{"compound": "Mn6MgInC2", "space_group": "Fm-3m, #225", "system": "collinear AFM, moments changing sign from one (111) plane to the next", "method": "PBEsol", "calculated band gap [eV]": 0.00}
{"compound": "titanium orthosilicate (TiSiO4)", "space_group": "F-43m, #216", "method": "LDA", "volume [Å³/atom]": 20.1}
{"compound": "Ga3P2Sb", "space_group": "Imm2, #44", "method": "GW (G0W0 from PBE)", "calculated smallest direct gap [eV]": 1.167, "expt.": "Ga3P2Sb (alloy, F-43m): band gap 1.7 eV (film, spectroscopic ellipsometry)"}
{"compound": "HfTaCN", "space_group": "R3m, #160", "method": "PBE", "density of states within about 0.2 eV of the Fermi level [states/eV per atom]": 0.293, "mean Fermi velocity [10⁵ m/s]": 7.679}
{"compound": "WMoS2Se2", "space_group": "P-6m2, #187", "system": "+1% biaxial strain parallel to (0001), zero out-of-plane strain", "method": "PBE+D3(BJ)", "remark": "doubtful", "static permittivity": 13.3}
{"compound": "Zr4N4Cl3Br", "system": "2D form", "method": "PBEsol", "mean distance to the nearest neighbour [Å]": 2.298, "height between the outermost atoms [Å]": 5.774, "lattice constant a [Å]": 7.055, "lattice constant b [Å]": 8.224, "mean distance from the Zr site to its 4 nearest neighbours [Å]": 2.133}
{"compound": "Li6Hf2Se7", "space_group": "C2/c, #15", "method": "SevenNet-0 (machine-learned potential)", "bulk modulus [GPa]": 37}
{"compound": "rock-salt SnS", "space_group": "Fm-3m", "system": "+2% biaxial strain in the (001) plane, other dimensions held", "method": "PBEsol", "energy relative to the unstrained cell [meV/atom]": 8.553, "mean in-plane stress, positive in tension [GPa]": 3.007}
{"compound": "In2GaP3", "space_group": "Imm2", "method": "r2SCAN", "volume [Å³/atom]": 23.8}
{"compound": "4H-SiC", "space_group": "P63mc", "system": "+0.5% biaxial strain in the (0001) plane", "method": "Tersoff (force field)", "energy relative to the unstrained cell [meV/atom]": 0.948, "mean in-plane stress, positive in tension [GPa]": 2.910}
{"compound": "SnGeSi2O8", "space_group": "Imm2, #44", "method": "r2SCAN", "hole mass (harmonic mean over directions) [m_e]": 1.359}
{"compound": "LaGe2TaO8", "space_group": "I-4m2, #119", "method": "MACE-MPA-0 (machine-learned potential)", "shear modulus (Hill average) [GPa]": 63.75, "Young's modulus (Hill average) [GPa]": 170.0, "elastic constant C11 [GPa]": 280.3, "elastic constant C12 [GPa]": 59.50, "elastic constant C13 [GPa]": 127.2, "elastic constant C33 [GPa]": 395.7}
{"compound": "cubic perovskite CaMoO3", "space_group": "Pm-3m, #221", "system": "same cell size and shape as SrMoO3", "method": "WC", "density of states within about 0.2 eV of the Fermi level [states/eV per atom]": 0.362}
{"compound": "Cd6SSe3Te2", "space_group": "C2/m, #12", "method": "PET-MAD-S 1.6 (machine-learned potential)", "shear modulus (Hill average) [GPa]": 26.23, "Young's modulus (Hill average) [GPa]": 67.73, "Poisson's ratio (Hill average)": 0.291, "longitudinal speed of sound in a polycrystal [km/s]": 3.617, "transverse speed of sound in a polycrystal [km/s]": 1.963, "elastic Debye temperature [K]": 224.9}
{"compound": "HgBa2CoO4", "space_group": "P4/mmm, #123", "method": "PBEsol", "energy of formation [eV/atom]": -1.69}
{"compound": "RuNbO4", "space_group": "Cmmm, #65", "system": "shear strain of +0.75% between the [100] and [010] directions", "method": "PBE", "mean distance to the nearest neighbour [Å]": 2.014, "shortest distance from O to its first shell of neighbours [Å]": 2.006, "longest distance from O to its first shell of neighbours [Å]": 2.046}